Computed values

PET-OMat-S (machine-learned potential) run on CrPt3Si4 (space group R3, rhombohedral) finished: VRH shear modulus G = 46.12 GPa, isotropic Young's modulus in the Voigt–Reuss–Hill (VRH) scheme = 127.8 GPa, second-order elastic constant C11 = 236.2 GPa, second-order elastic constant C12 = 163.3 GPa, second-order elastic constant C13 = 150.3 GPa, second-order elastic constant C33 = 286.2 GPa
PET-MAD-S 1.6 (machine-learned potential) run on elemental tin (space group Fd-3m, cubic), pressurized to 8 GPa finished: VRH shear modulus G = 11.66 GPa, isotropic Young's modulus in the Voigt–Reuss–Hill (VRH) scheme = 33.29 GPa, second-order elastic constant C11 = 84.94 GPa, second-order elastic constant C12 = 73.07 GPa, second-order elastic constant C44 = 18.27 GPa; vs experimental value: Sn (Fd-3m) at ambient pressure: C44 36.2 GPa (semiconducting form); Sn (I41/amd) at ambient pressure: shear modulus 18 GPa, Young's modulus 50 GPa; Sn (cubic, Fd-3m) at ambient pressure: C11 69 GPa (single crystal); Sn (gray tin, Fd-3m) at ambient pressure: C12 29.3 GPa (300 K)
MACE-MPA-0 (machine-learned potential) run on Na2NbBiO6 (space group R-3, rhombohedral) finished: VRH shear modulus G = 49.26 GPa, isotropic Young's modulus in the Voigt–Reuss–Hill (VRH) scheme = 129.7 GPa, second-order elastic constant C11 = 216.4 GPa, second-order elastic constant C12 = 74.50 GPa, second-order elastic constant C13 = 77.42 GPa, second-order elastic constant C33 = 173.4 GPa
Stillinger-Weber (force field) run on Zn4SeS3 (space group P-43m) finished: VRH shear modulus G = 31.70 GPa, isotropic Young's modulus in the Voigt–Reuss–Hill (VRH) scheme = 83.96 GPa, second-order elastic constant C11 = 113.5 GPa, second-order elastic constant C12 = 62.85 GPa, second-order elastic constant C44 = 36.80 GPa, ν_VRH = 0.325
PET-MAD-S 1.6+D3(BJ) (machine-learned potential) run on zinc telluride (space group F-43m, cubic) finished: VRH shear modulus G = 24.40 GPa, isotropic Young's modulus in the Voigt–Reuss–Hill (VRH) scheme = 62.98 GPa, second-order elastic constant C11 = 70.84 GPa, second-order elastic constant C12 = 39.66 GPa, second-order elastic constant C44 = 32.96 GPa; vs experimental value: shear modulus 23.4 GPa, Young's modulus 61 GPa (literature aggregate value), C11 72.2 GPa (cubic), C12 40.7 GPa (cubic), C44 31.2 GPa (cubic)
MS2 run on B1 gallium mononitride finished: VRH shear modulus G = 157.1 GPa, isotropic Young's modulus in the Voigt–Reuss–Hill (VRH) scheme = 388.6 GPa, second-order elastic constant C11 = 394.1 GPa, second-order elastic constant C12 = 172.7 GPa, second-order elastic constant C44 = 198.5 GPa; vs experimental value: GaN (wurtzite, P63mc): shear modulus 121 GPa (single crystal, indentation), Young's modulus 287 GPa
DFT (PBE) run on GeSi4C5 (space group P3m1, trigonal), keeping the SnSi4C5 lattice finished: VRH shear modulus G = 161.7 GPa, isotropic Young's modulus in the Voigt–Reuss–Hill (VRH) scheme = 358.6 GPa, second-order elastic constant C11 = 393.4 GPa, second-order elastic constant C12 = 52.78 GPa, second-order elastic constant C13 = 16.29 GPa
PET-MAD-S 1.6 (machine-learned potential) run on Al3PAs2 (space group I-4m2, tetragonal) finished: VRH shear modulus G = 42.23 GPa, isotropic Young's modulus in the Voigt–Reuss–Hill (VRH) scheme = 105.7 GPa, second-order elastic constant C11 = 135.9 GPa, second-order elastic constant C12 = 24.91 GPa, second-order elastic constant C13 = 52.02 GPa, second-order elastic constant C33 = 108.6 GPa